First-principles data

PBE gives Pd substituting for Ni in C15 HfNi2 (Fd-3m) (1 in 16) a lattice parameter a of 6.961 Å, an average distance from the dopant site to its 6 nearest neighbors of 2.529 Å and a relative variation of the volume per atom of 1.653 %.
PBEsol gives ZrSe2 (zirconium selenide) (Pca21, #29) a lattice parameter a of 6.665 Å, a cell length b of 6.326 Å and a c lattice constant of 6.370 Å.
PBE predicts that Ge7Si5 (P3m1, #156) has a lattice parameter a of 3.969 Å and a c lattice constant of 19.66 Å.
PBEsol gives Fe2SeTe (P-6m2, #187) a lattice parameter a of 3.886 Å, a c lattice constant of 4.944 Å, a theoretical density of 8.171 g/cm3, a mean nearest-neighbour distance of 2.464 Å and a minimum distance between any two atoms of 2.366 Å.
PBEsol gives CrB-type NiB a lattice parameter a of 2.891 Å, a cell length b of 7.305 Å and a c lattice constant of 2.970 Å. Measurements on it find a = 2.93 Å (oC8, on the paper's own axes).
PBE+D3(BJ) gives substitutional Sb in Se (P3121, #152) (5.56% Sb substitution) a lattice parameter a of 4.064 Å, a c lattice constant of 5.149 Å, an average distance from the dopant site to its 2 nearest neighbors of 2.664 Å and a relative variation of the volume per atom of 0.444 %.
PBEsol gives CdZnAsI (R3m) a lattice parameter a of 4.426 Å and a c lattice constant of 21.38 Å.
r2SCAN gives Sn at the Ga position (site 2 of 4) in GaAlN2 (gallium aluminum nitride) (R3m, #160) (25% Sn substitution) a lattice parameter a of 3.158 Å, a c lattice constant of 63.42 Å, an average distance from the dopant site to its 4 nearest neighbors of 2.171 Å and a relative variation of the volume per atom of 4.701 %.
rev-vdW-DF2 predicts that Mo3WSSe7 (P3m1, #156) has a lattice parameter a of 3.286 Å and a c lattice constant of 25.93 Å.
r2SCAN gives TaMoN2 (tantalum molybdenum nitride) (P3m1, #156) a lattice parameter a of 2.888 Å and a c lattice constant of 11.54 Å.
PBE+D3(BJ) gives O substituting for Cl (next to 3 Mo) in WMoP2Cl2 (P3m1) (1 in 8) a lattice parameter a of 3.115 Å, a c lattice constant of 12.30 Å, an average distance from the dopant site to its 3 nearest neighbors of 2.044 Å and a relative variation of the volume per atom of -1.201 %.
PBE gives Ge at the Al position (site 2 of 2) in D022 Al3V (I4/mmm, #139) (site fraction 1/27) a lattice parameter a of 3.775 Å, a c lattice constant of 8.303 Å, an average distance from the dopant site to its 12 nearest neighbors of 2.769 Å and a relative variation of the volume per atom of -0.087 %.
PBE predicts that Mg at the Bi position in BiRuO3 (bismuth ruthenium oxide) (R3c, #161) (site fraction 1/6) has a lattice parameter a of 5.670 Å, a c lattice constant of 13.22 Å, an average distance from the dopant site to its 6 nearest neighbors of 2.214 Å and a relative variation of the volume per atom of -0.694 %.
PBEsol predicts that NaMnP (sodium manganese phosphide) (P4/nmm, #129) has a lattice parameter a of 3.707 Å, a c lattice constant of 7.024 Å, a theoretical density of 3.747 g/cm3, a mean nearest-neighbour distance of 2.471 Å and a minimum distance between any two atoms of 2.268 Å. Experimentally, NaMnP (Cu2Sb type, P4/nmm) has a density of 3.13 g/cm³ (measured density).
PBEsol predicts that Sn5Si (tin silicide) (P-3m1, #164) has a lattice parameter a of 4.495 Å and a c lattice constant of 22.06 Å.
rev-vdW-DF2 predicts that Mg at the Sc position in Sc2Ge2S5 (P-3m1, #164) (site fraction 1/8) has a lattice parameter a of 3.754 Å, a c lattice constant of 15.22 Å, an average distance from the dopant site to its 6 nearest neighbors of 2.723 Å and a relative variation of the volume per atom of -0.153 %.
r2SCAN predicts that La substituting for Sr in SrCd2As2 (P-3m1) (1 in 6) has a lattice parameter a of 4.517 Å, a c lattice constant of 7.349 Å, an average distance from the dopant site to its 6 nearest neighbors of 3.138 Å and a relative variation of the volume per atom of 0.105 %.
PBEsol predicts that W2GeSiO8 (Cmmm, #65) has a lattice parameter a of 6.415 Å, a cell length b of 6.625 Å and a c lattice constant of 5.575 Å.
PBEsol predicts that YSc2N3 (yttrium scandium nitride) (Immm, #71) has a lattice parameter a of 3.247 Å, a cell length b of 4.625 Å, a c lattice constant of 9.766 Å, a theoretical density of 5.001 g/cm3, a mean nearest-neighbour distance of 2.253 Å and a minimum distance between any two atoms of 2.224 Å.
PBEsol predicts that Zn at the Al position in NbAl12 intermetallic (Im-3, #204) (site fraction 1/24) has a lattice parameter a of 7.609 Å, an average distance from the dopant site to its 11 nearest neighbors of 2.838 Å and a relative variation of the volume per atom of -0.336 %.
PBE predicts that O at the N position (site 2 of 4) in Hf6NbN7 (hafnium niobium nitride) (R-3m, #166) (4.76% O substitution) has a lattice parameter a of 3.201 Å, a c lattice constant of 54.71 Å, an average distance from the dopant site to its 6 nearest neighbors of 2.361 Å and a relative variation of the volume per atom of 0.163 %.
PBEsol predicts that LaIrP (lanthanum iridium phosphide) (I41md, #109) has a lattice parameter a of 4.119 Å, a c lattice constant of 14.21 Å, a theoretical density of 9.978 g/cm3, a mean nearest-neighbour distance of 2.609 Å and a minimum distance between any two atoms of 2.372 Å. Experiment gives it a = 4.149, c = 14.278 Å (X-ray diffraction).
PBEsol predicts that Ge3Si3N8 (C2) has a lattice parameter a of 9.399 Å, a cell length b of 6.664 Å and a c lattice constant of 6.600 Å.
PBE gives LuScTa2O8 (C2) a lattice parameter a of 6.873 Å, a cell length b of 10.85 Å and a c lattice constant of 5.012 Å.